Calculated properties

compound  symmetry  experiment  functional  calculated VBM–CBM gap [eV]
cubic Li2AuBi  #216  -  r2SCAN+rVV10  0.00
orthorhombic LiBaCaAu  #59  -  PBE  0.00
rhombohedral Ag2PtBr6  #148  -  HSE06  2.06
hexagonal NbP  #194  NbP (non-centrosymmetric tetragonal, I41md): band gap = 0 eV (metallic, no gap)  r2SCAN  0.00
ScAlO3 perovskite  Pnma  -  GW (G0W0 from r2SCAN)  7.68
rhombohedral LuCuCd2Se4  #160  -  HSE06  1.62
trigonal Na10Ba2O7  #164  -  HSE06  3.46
perovskite CaCoH3  -  -  PBEsol  0.16
arsenopyrite-type RuSbTe  -  band gap = 0.5 eV (thermal gap, from data above 500 K, resistivity vs temperature)  r2SCAN  0.94
tetragonal NaInCl2  #123  -  HSE06  1.59
monoclinic NaGeNbO5  #9  -  G0W0 with spin-orbit coupling  5.46
orthorhombic Li2SiS3  #36  -  G0W0 with spin-orbit coupling  5.15